DFT results

Task: estimate the SevenNet-l3i5 (machine-learned potential) result for Cd3Hg2SSe4 in #160.
Answer: average volume per atom 29.5 Å³ per atom

Task: estimate the HSE06 result for HgTe in #136 (+1.5% isotropic strain within the (001) plane).
Answer: strain energy 2.733 meV/atom and mean in-plane stress σ∥ (positive = tensile) 0.777 GPa

Task: estimate the PBEsol result for Cd4Hg2Se2TeS3 in C2 (remark: doubtful: it relaxed to a cell whose proportions differ from the given one's by over 8%).
Answer: calculated Eg 0.15 eV

Task: estimate the sX-LDA result for ScAlF6 in #148.
Answer: calculated Eg 9.90 eV

Q: What does r²SCAN give for beta-WO3 in #60 (uniaxial strain ∥ [100]: +1%, transverse dimensions constant) (remark: without LO-TO splitting)?
A: The highest optical phonon frequency at Γ is 1079 1/cm.

Task: estimate the optB88-vdW result for PtPbPO6 in #149 (cell parameters taken from PtPbAsO6).
Answer: calculated Eg 0.00 eV

Task: estimate the HSE06 result for SrCa2LaNi in #123 (-2.25% isotropic strain within the (100) plane).
Answer: lowest q = 0 optical phonon frequency ν_opt (minus sign if imaginary) 51.90 1/cm

Q: What does PET-OMat-S (machine-learned potential) give for Ga2Al2N3P in #156 (remark: without LO-TO splitting)?
A: The highest optical phonon frequency at Γ is 704 1/cm.

Q: What does LDA give for AgAl7 in #225?
A: The electronic density of states near the Fermi level (within about 0.2 eV) is 0.298 states/eV per atom.

Task: estimate the PBEsol result for BaSrAlTaO6 in F-43m.
Answer: average high-frequency dielectric constant 4.563, isotropically averaged refractive index n(λ → ∞) 2.136 and birefringence (ne − no) 0.000

Q: What does PBEsol give for Ta2O5 in #65 (+2.4% isotropic strain within the (010) plane)?
A: The average volume per atom is 14.2 Å³ per atom.
In the lab, unstrained Ta2O5 (Pmmm) shows a volume of 12.73 Å³/atom (diffraction).

Task: estimate the MACE-MPA-0 (machine-learned potential) result for Sr2IrCd in #8 (+2.25% isotropic strain within the (001) plane) (remark: without LO-TO splitting).
Answer: highest optical phonon frequency at Γ 149 1/cm

Task: estimate the PET-OMat-S (machine-learned potential) result for CsAgMgTe2 in I-4m2 (+3% uniaxial strain along [100]).
Answer: strain energy 3.637 meV/atom and uniaxial stress σ (positive in tension) 1.105 GPa

Task: estimate the r²SCAN result for Mg2Hg3S4Se in R3m.
Answer: lowest q = 0 optical phonon frequency ν_opt (minus sign if imaginary) 18.23 1/cm

Task: estimate the r²SCAN result for K3HCl2 in P-3m1.
Answer: ε(0) 5.7

Q: What does LDA give for Au3Ag2 in #12 (P = 8 GPa)?
A: The electronic density of states near the Fermi level (within about 0.2 eV) is 0.264 states/eV per atom.

Task: estimate the HSE12s result for HfMnAu4 in P4/mmm (at 16 GPa).
Answer: electronic density of states near the Fermi level (within about 0.2 eV) 0.247 states/eV per atom, spin polarisation of the electronic states near the Fermi level 18.28 % and highest spin moment of any atom 4.522 Bohr magnetons

Q: What does rSCAN give for Cs2AuI in #225?
A: The enthalpy of formation is -1.06 eV/atom.

Q: What does r2SCAN+D3(BJ) give for SnPt2S4Se2 in P3m1 (-3% uniaxial strain along [1-100])?
A: The lowest q = 0 optical phonon frequency ν_opt (minus sign if imaginary) is 20.70 1/cm.

Q: What does HSE06 give for MnRu2Bi in Fm-3m?
A: The K0 is 186 GPa.

Task: estimate the SCAN result for Ba2TiSnO6 in #225.
Answer: calculated min. direct gap 3.489 eV

Q: What does r²SCAN give for WNi8 in I4/mmm?
A: The enthalpy of formation is -0.01 eV/atom.

Task: estimate the MACE-MPA-0 (machine-learned potential) result for Sr6As3ICl2 in #12.
Answer: modulus of rigidity (Hill average) 16.56 GPa, VRH-averaged elastic modulus E 41.74 GPa, highest Γ-point phonon frequency of the simulation cell 170.1 1/cm, ΔH_mix relative to Sr2AsCl (R-3m) and Sr2AsI (R-3m) 9.993 meV/atom, Poisson's ratio νH in the Hill approximation 0.260 and polycrystalline longitudinal elastic wave velocity vl 3.625 km/s

Task: estimate the PBEsol result for Zn3SeTe2 in #119.
Answer: hole effective mass (harmonic mean over directions) 0.189 m0, modulus of rigidity (Hill average) 25.15 GPa, VRH-averaged elastic modulus E 65.41 GPa, elastic constant C11 95.13 GPa and elastic constant C12 26.18 GPa